crystal & symmetry & case & functional & remark & result & lab value \\
\hline
SrCl₂ (strontium chloride) & P4₂/mnm & - & HSE06 & - & computed Eg 6.63 eV & SrCl2 (Fm-3m): band gap 7.5 eV (Cl K and L2) \\
TaIrSi & Pnma & (111)-oriented surface & r²SCAN & - & work function Φ 4.57 eV & - \\
Co₃ZrO₅ & P6₃mc & - & r²SCAN+U & - & theoretical density 5.37 g/cc; ΔE vs. competing phases 79 meV atom⁻¹ & - \\
CuSi₂N₃ & Cmc2₁ & - & r²SCAN & - & theoretical density 4.52 g/cc; ΔE vs. competing phases 136 meV atom⁻¹; cohesive energy per atom 5.46 eV per atom & - \\
Sc₆Ge & Amm2 & - & r²SCAN & - & E_f -0.11 eV per atom & - \\
BaSrHfFePN₂H & P4/nmm & - & r²SCAN & - & maximum magnetic moment on an individual atom 2.92 μ_B; saturation magnetisation μ_0M_s 0.00 T; absolute DOS spin polarization at EF 0.00 %; ferromagnetic stabilization energy relative to the lowest competing magnetic order -359 meV per magnetic atom & - \\
(BF₃)(PF₃) & P2₁/m & - & r²SCAN+rVV10 & - & E_f -2.75 eV per atom & - \\
SrCaMoTe4 & P2/m & - & r²SCAN+rVV10 & - & V/N 31.2 Å^3/atom & - \\
Sr₂Mo₂O₅ & I4/mmm & - & r²SCAN & - & maximum magnetic moment on an individual atom 0.79 μ_B; saturation magnetisation μ_0M_s 0.00 T; absolute DOS spin polarization at EF 0.00 % & - \\
LiBrF₄ & P4/nmm & (102)-oriented surface & r²SCAN & - & E_surf 0.05 J m-2 & - \\
TiTaNb₃Te₂Se₆ & P6₃/mmc & - & PBEsol & the magnetic order is undecided & maximum magnetic moment on an individual atom 0.22 μ_B; saturation magnetisation μ_0M_s 0.00 T; absolute DOS spin polarization at EF 0.00 %; ferromagnetic stabilization energy relative to the lowest competing magnetic order -2 meV per magnetic atom & - \\
La₂ZnNiS₆ & P2₁/c & - & r²SCAN+rVV10 & - & computed direct band gap 0.87 eV & - \\
AlTiReO6 & Cmmm & - & r²SCAN+U & - & V/N 10.0 Å^3/atom & - \\
Ca₅GeP₂ & C2/c & - & r²SCAN & - & total magnetic moment per atom 0.00 μ_B/atom & - \\
FeCr2O4 & I41/amd & - & r²SCAN+U+rVV10 & - & V/N 10.5 Å^3/atom & FeCr2O4 (Fd-3m): volume 10.50 Å³/atom (diffraction) \\
Sr₂ZnGeS₅ & Pbca & - & r²SCAN & - & E_f -1.41 eV per atom & - \\
Cs₂CoO₃ & Cmcm & - & r²SCAN & - & maximum magnetic moment on an individual atom 2.75 μ_B; saturation magnetisation μ_0M_s 0.00 T; ferromagnetic stabilization energy relative to the lowest competing magnetic order -361 meV per magnetic atom & - \\
Zr₂(CN₂)N₂ & Immm & - & r²SCAN & - & elastic shear modulus 33 GPa; E 92 GPa & - \\
Cu₂CoSe₃ & I4/mmm & - & r²SCAN+rVV10 & - & total magnetic moment per atom 0.28 μ_B/atom & - \\
Mn₂Ga & I4/mmm & - & r²SCAN & - & maximum magnetic moment on an individual atom 3.68 μ_B; saturation magnetisation μ_0M_s 0.00 T; absolute DOS spin polarization at EF 0.00 %; ferromagnetic stabilization energy relative to the lowest competing magnetic order -23 meV per magnetic atom & Mn2Ga (D0_22, I4/mmm): saturation magnetisation 0.59 T (298 K) \\
CoPd₆AuSe₄S₄ & P4̄ & double counting: fixed, bands: pbesol, kelvin: 600 & PBEsol+DMFT at 600 K with a fixed double counting, paramagnetic & - & band gap of the paramagnetic state from DMFT 0.0 eV; DMFT mass enhancement 1.32; electronic specific heat coefficient γ per formula unit from dynamical mean-field theory 16.3 mJ/(mol K²); maximum persistent local magnetic moment along one axis in the paramagnetic state (DMFT) 1.19 μ_B; largest single-axis instantaneous local moment from dynamical mean-field theory 1.56 μ_B & - \\
Fe₅Ga₃O₁₂ & Cm & - & r²SCAN+U & the magnetic order is undecided & total magnetic moment per atom 0.00 μ_B/atom & - \\
SrRu₂O₆ & P3̄1m & - & r²SCAN & - & total magnetic moment per atom 0.00 μ_B/atom & - \\
MgBeH₄ & Cmcm & - & r²SCAN & - & bulk modulus 36 GPa & - \\